DFT results

GGA-PBE predicts that BaSr2Ti3O9 (space group Cmmm) has a calculated maximum gap around the Fermi energy of 1.799 eV and a calculated gap between the highest occupied and lowest unoccupied levels of 1.799 eV. HSE06@PBE predicts that Sb substituting for S (Sb(S)) in NbSeSBr2 (space group C2/m) (sublattice concentration 1/6) (remark: doubtful) has a calculated maximum gap around the Fermi energy of 0.942 eV. r²SCAN predicts that Cu2ScGaO4 (space group P-3m1) has a calculated maximum gap around the Fermi energy of 1.393 eV and a calculated gap between the highest occupied and lowest unoccupied levels of 1.393 eV. HSE06@PBE gives Ga2S2Te (space group I41md) a calculated maximum gap around the Fermi energy of 2.973 eV and a calculated gap between the highest occupied and lowest unoccupied levels of 2.973 eV. LDA predicts that spinel CdAl2S4 (space group Fd-3m) has a calculated maximum gap around the Fermi energy of 2.421 eV and a calculated gap between the highest occupied and lowest unoccupied levels of 2.421 eV. As measured, CdAl2S4 (I-4) has a band gap of 3.82 eV (single crystal, 295 K, transmittance and reflectance). PBE0 gives Mg substituting for Zn in ZnSiO3 (space group Ibam) (1 in 8) a calculated maximum gap around the Fermi energy of 6.233 eV and a calculated gap between the highest occupied and lowest unoccupied levels of 6.233 eV. r2SCAN+D3(BJ) predicts that a freestanding sheet of Sb3GaSe4Te2 has a calculated maximum gap around the Fermi energy of 0.505 eV and a calculated gap between the highest occupied and lowest unoccupied levels of 0.505 eV. HSE gives O substituting for N (O(N)) (next to 3 Ge) in Ge3Si3N8 (space group P-6) (doped with 6.25% oxygen) a calculated maximum gap around the Fermi energy of 3.727 eV and a calculated gap between the highest occupied and lowest unoccupied levels of 0.000 eV. GGA-PBE gives Al2AsSb (space group P3m1) a calculated maximum gap around the Fermi energy of 0.315 eV and a calculated gap between the highest occupied and lowest unoccupied levels of 0.315 eV. PBE0@PBE predicts that a neutral missing S atom (v(S)) (site 3 of 3) in Cd4S3Se (space group P3m1) (supercell of 32 atoms) has a calculated maximum gap around the Fermi energy of 2.759 eV and a calculated gap between the highest occupied and lowest unoccupied levels of 2.759 eV. HSE06@PBE gives a neutral missing O atom (v(O)) (site 6 of 6) in Ga3AlO6 (space group Cm) (supercell of 30 atoms) a calculated maximum gap around the Fermi energy of 3.588 eV and a calculated gap between the highest occupied and lowest unoccupied levels of 3.588 eV. In the lab, Al0.5Ga1.5O3 (alloy, monoclinic beta, C2/m) shows a band gap of 5.15 eV (film, XPS energy loss onset). HSE06@PBE predicts that S substituting for Se (S(Se)) (2-fold site) in Ba3SrH6N2Se12 (space group P-6) (sublattice concentration 1/12) (remark: doubtful) has a calculated maximum gap around the Fermi energy of 0.755 eV. GGA-PBEsol gives Cs2SrV4O12 (space group P4/mmm) a calculated maximum gap around the Fermi energy of 2.524 eV and a calculated gap between the highest occupied and lowest unoccupied levels of 2.524 eV. HSE06@PBE predicts that a sheet of HfZrPtS6 has a calculated maximum gap around the Fermi energy of 2.194 eV and a calculated gap between the highest occupied and lowest unoccupied levels of 2.194 eV. GGA-PBEsol gives Na substituting for K (site 1 of 2) in KAuC2N2 (space group R-3) (1 in 6) a calculated maximum gap around the Fermi energy of 2.734 eV and a calculated gap between the highest occupied and lowest unoccupied levels of 2.734 eV. GGA-PBE gives Br substituting for S (Br(S)) in Zn2SSe (space group P3m1) (biaxial ε_∥ = +1% on (0001), doping level 1/9) a calculated maximum gap around the Fermi energy of 1.326 eV and a calculated gap between the highest occupied and lowest unoccupied levels of 0.000 eV.